Calculated properties

Q: What does GW (G0W0 from LDA) give for zinc-blende magnesium sulphide (under uniaxial strain of +0.75% in the [111] direction)?
A: The calculated energy band gap is 5.01 eV.

Q: What does RPBE give for orthorhombic GeMnSSe in Pmn2_1?
A: The DOS near E_F (about ±0.2 eV) is 0.118 states/eV per atom, the spin polarisation in the vicinity of the Fermi level is 5.60 % and the maximum local spin moment is 4.231 μB.

Q: What does CHGNet 0.3.0 (machine-learned potential) give for tetragonal BST50 in P4/mmm ((100)-plane biaxial strain: +2.4%)?
A: The atomic volume is 13.1 Å^3/atom.

Task: estimate the PBEsol result for GeHf3O8 in Immm.
Answer: atomic volume 11.8 Å^3/atom

Task: estimate the PBE result for SnGe4Si in P3m1.
Answer: frequency of the lowest Γ-point optical mode (negative values denote imaginary frequencies) 46.03 cm-1

Task: estimate the r2SCAN result for a 2D form of lead(II) sulfide.
Answer: valence band maximum below the vacuum level 4.65 eV

Task: estimate the MACE-MPA-0+D3(BJ) (machine-learned potential) result for KYSi2O6 in I-42m.
Answer: Hill-averaged shear modulus G_H 161.0 GPa, modulus of elasticity (Hill average) 391.1 GPa, C11 497.1 GPa, C12 41.05 GPa, C13 163.1 GPa and C33 328.7 GPa

Task: estimate the vdW-DF-cx result for hexagonal NbNiS4 in P-6m2 ((0001)-plane biaxial strain: +1.2%).
Answer: atomic volume 18.1 Å^3/atom

Q: What does PBE+D3(BJ) give for tetragonal O4Sn3Zn in I4mm?
A: The heat of formation is -1.27 eV per atom.

Q: What does PBE give for orthorhombic lead hafnate in Pnma?
A: The heat of formation is -2.58 eV per atom.

Q: What does PBE give for orthorhombic AgW2 in Fmmm (under uniaxial strain of -1.5% in the [100] direction)?
A: The atomic volume is 16.6 Å^3/atom.

Q: What does BLYP give for tetragonal NiPdV in P4/nmm?
A: The magnetization M is 0.33 μB per atom.

Task: estimate the revPBE+U result for BaTiO3 in P4mm (on the lattice of PbTiO3).
Answer: calculated minimum direct band gap 2.626 eV
As measured, unstrained BaTiO3 (P4mm) has a smallest direct gap of 3.05 eV (298 K, optical absorption).

Task: estimate the MACE-MPA-0 (machine-learned potential) result for tetragonal Mn3WZn4 in P4/mmm.
Answer: atomic volume 14.0 Å^3/atom

Task: estimate the PBEsol result for full-Heusler MnRh2Sn.
Answer: density 10.55 g cm⁻³, avg. NN distance r_NN 2.687 Å, cell parameter a 6.205 Å and avg. NN distance at the Rh site (8 neighbors) 2.687 Å
Measurements on MnRh2Sn (Fm-3m) find a = 6.252 Å (L21, 298 K).

Q: What does LDA give for cubic thallium calcium chloride in Pm-3m?
A: The Poisson's ratio (Hill) is 0.327, the aggregate compressional wave velocity V_P is 3.568 km/s, the isotropic aggregate V_S is 1.808 km/s and the θ_D^el is 199.2 K.

Task: estimate the PBE+D3(BJ) result for trigonal PtS5SeSn2 in P3m1 (+1% [0001] uniaxial strain, lateral dimensions fixed).
Answer: effective mass of electrons 0.38 m0

Task: estimate the SCAN result for orthorhombic silicon dioxide in Pna2_1 ((001)-plane biaxial strain: +3%).
Answer: effective mass of electrons 0.56 m0
Experimentally, SiO2 (amorphous) has an electron mass of 0.5 m_e (film, tunnelling effective mass, thermally grown thin oxide, Fowler-Nordheim tunnelling).

Task: estimate the PBE result for orthorhombic Ba2O6PbTi in Amm2 ((001)-plane biaxial strain: -0.75%).
Answer: total energy per atom referenced to zero strain 1.321 meV per atom and mean in-plane stress (negative in compression) -1.748 GPa

Task: estimate the LDA result for AuCu3-type LaPb3 ((001)-plane biaxial strain: -2%).
Answer: DOS near E_F (about ±0.2 eV) 0.632 states/eV per atom and mean in-plane stress (negative in compression) -1.341 GPa

Task: estimate the PBEsol result for hexagonal AlN3Ti4 in P6_3/mmc.
Answer: atomic volume 11.1 Å^3/atom
When it is measured, the volume is 11.33 Å³/atom (diffraction).

Q: What does PBE give for trigonal Al2HfN4W in P3m1 (at the lattice parameters of Cr2WHfN4)?
A: The calculated energy band gap is 0.00 eV.

Task: estimate the PBE0 result for BaLi2S2 in P-3m1.
Answer: calculated energy band gap 4.46 eV

Q: What does r2SCAN+D3(BJ) give for CsCl-type cesium auride (under uniaxial strain of -1.2% in the [001] direction)?
A: The hole effective mass (harmonic mean over directions) is 0.186 m0, the total energy per atom referenced to zero strain is 0.267 meV per atom and the σ_uniaxial (tensile > 0) is -0.189 GPa.

Q: What does PBE give for tetragonal HfO6PbSc2 in P4/mmm?
A: The heat of formation is -2.46 eV per atom.

Q: What does r2SCAN give for ZrTiGe2 in Pmmn?
A: The DOS near E_F (about ±0.2 eV) is 0.356 states/eV per atom.

Task: estimate the PBEsol result for CoNiSi2 in P21 (on the lattice of RuNiSi2).
Answer: avg. NN distance r_NN 2.373 Å and avg. NN distance at the Co site (13 neighbors) 2.618 Å

Task: estimate the PBEsol result for triclinic AsNbO4 in P-1.
Answer: heat of formation -2.08 eV per atom

Q: What does PBEsol give for hexagonal MoRu4 in P-6m2 ((0001)-plane biaxial strain: -1%)?
A: The DOS near E_F (about ±0.2 eV) is 0.933 states/eV per atom, the total energy per atom referenced to zero strain is 6.054 meV per atom and the mean in-plane stress (negative in compression) is -6.926 GPa.

Task: estimate the LAK result for breithauptite (nickel antimonide) in P6_3/mmc.
Answer: DOS near E_F (about ±0.2 eV) 0.462 states/eV per atom and ⟨v_F⟩ 6.453 10⁵ m/s

Q: What does PBEsol give for orthorhombic N2Ta3W in Imm2?
A: The atomic volume is 12.7 Å^3/atom.

Q: What does CHGNet 0.3.0 (machine-learned potential) give for CsCl-type cobalt aluminide ((001)-plane biaxial strain: -0.5%)?
A: The total energy per atom referenced to zero strain is 0.340 meV per atom and the mean in-plane stress (negative in compression) is -0.877 GPa.